Experimentally, unstrained CuGaO2 (Pna21) has a band gap of 1.47 eV (powder, diffuse reflectance absorption edge). Within evGW0@PBEsol, delafossite copper gallium oxide (ε_biax = +1% in the (101̄0) plane, all other strains zero) is found to have a computed direct band gap of 3.372 eV. Li5CuO4 [C2/m] was studied in PBEsol+U, where its computed direct band gap equals 1.337 eV.